When the neutral Cu_i defect in CaMgF4 (C2/c, No. 15) (relative to the pure elements, supercell of 24 atoms) is calculated with SCAN+rVV10 (remark: doubtful: it includes the strain energy of another functional's geometry), the ΔE_f is 5.01 eV. We ran MS0 on the (10-11) surface of SrTiO3 (R-3) (17.8 Å film) and found that its ionization potential (IP) is 4.59 eV. Experiment gives SrTiO3 (cubic perovskite, Pm-3m) an ionisation energy of 7.5 eV ((001) face, photoelectron spectroscopy). When a neutral C vacancy in Ti3GaC (Cmmm) (30-atom cell, from the pure elements) is calculated with DFT (LDA) (remark: doubtful: it includes the strain energy of another functional's geometry), the ΔE_f is 2.70 eV. We ran r2SCAN+D3(BJ) on the neutral H_i defect in Mo3ReS4Se4 (Pmm2, No. 25) (relative to the pure elements, supercell of 24 atoms) and found that its ΔE_f is 1.40 eV.